crystal	space group	case	lab value	functional	result
rutile (TiO₂)	-	(110) face, thickness t = 13.0 Å	-	DFT-PBEsol	mean nearest-neighbour distance 1.868 angstrom; geometric slab thickness excluding atomic radii 12.53 angstrom; minimum atomic pair distance r_min 1.794 angstrom
YZnAsO	P4/nmm	-	band gap 1.9 eV (optical)	HSE06@PBE	calculated smallest valence-to-conduction band gap at the same k-point 1.925 eV
(100)-oriented TiRuO₄ surface	Cmmm	thickness t = 6.5 Å	-	DFT-PBEsol	average DOS within approximately ±0.2 eV of the Fermi level 0.526 states/eV per atom; DOS spin polarization near EF -30.78 %; maximum local spin moment 1.207 μB
(010)-oriented marcasite-type RuAs₂ surface	-	thickness t = 12.3 Å	-	hybrid DFT (HSE06)	EA 4.65 eV